Simulation summary

Task: estimate the PBE+D3(BJ) result for Ta incorporated on the Mo sublattice (Ta_{Mo}) (site 2 of 2) in hexagonal ordered W₀.₂₅Mo₀.₇₅Se₂ in P6̄m2, No. 187 (substitution level 1/9) (remark: doubtful).
Answer: total spin moment per cell 0.127 μB and largest atomic spin magnetic moment 0.029 μB

Task: estimate the PBE+D2 result for a (110)-oriented surface of tetragonal MoGeSi in I4mm, No. 107 (d_slab = 6.9 Å).
Answer: density of states within about 0.2 eV of the Fermi energy 0.708 states/eV per atom

Task: estimate the DFT-LDA result for rhombohedral MgSiTe₃ in R3m, No. 160 (remark: doubtful: it includes the strain energy of another functional's geometry).
Answer: heat of formation -0.19 eV per atom

When bulk PbF2 (Fm-3m) is measured, the band gap is 5.84 eV (298 K, reflectance).
Q: What does DFT (PBEsol) give for a (111)-oriented surface of cubic lead fluoride (PbF₂) in Fm3̄m, No. 225 (d_slab = 13.6 Å)?
A: The calculated electronic band gap is 4.17 eV.

Q: What does DFT-LDA give for the (100) surface of D022-TiGa3 in I4/mmm (5.6 Å film)?
A: The work function Φ is 4.50 eV.

Task: estimate the DFT (PBEsol) result for Pb incorporated on the In sublattice (Pb_{In}) in hexagonal ordered In₀.₅Al₀.₅O in P6₃/mmc, No. 194 (substitution level 1/8) (remark: doubtful).
Answer: substitution energy 1.16 eV

Q: What does DFT (PBEsol) give for orthorhombic Ga₂AlP₂As in Imm2, No. 44?
A: The unit-cell parameter a is 3.901 Å, the b-axis lattice constant is 11.71 Å, the c lattice constant is 5.521 Å, the density ρ is 3.994 g cm⁻³, the average nearest-neighbor distance ⟨dNN⟩ is 2.372 Å and the mean nearest-neighbour (NN) distance of aluminum for a coordination number of 4 is 2.400 Å.

As measured, CrTe (P63/mmc) has a volume of 21.31 Å³/atom (diffraction).
Q: What does SevenNet-l3i5 (machine-learned potential) give for NaCl-type chromium monotelluride?
A: The cell volume per atom is 23.4 Å3/atom.

Q: What does MACE-MPA-0 (machine-learned potential) give for a neutral O interstitial in Be5ZnO6 in Cm (36-atom cell, from the pure elements)?
A: The formation energy E_f is 1.75 eV.

Q: What does r2SCAN meta-GGA give for S substituting for Se (next to 1 Hf and 2 Ta) in a sheet of HfTaPtSe6 (1 in 18)?
A: The work function Φ is 4.63 eV.

Task: estimate the r2SCAN+rVV10 result for a (110)-oriented surface of orthorhombic TaTiSi₄ in F222, No. 22 (d_slab = 4.1 Å) (remark: doubtful: it includes the strain energy of another functional's geometry).
Answer: γ_surf 2.49 J m⁻²

Task: estimate the DFT (PBE) result for Mg substituting for Ag in YAgO2 in P63/mmc (under +1.2% of biaxial strain in the (0001) plane (on the ordered crystal's own axes), 1 in 8).
Answer: total spin moment per cell 0.939 μB and largest atomic spin magnetic moment 0.052 μB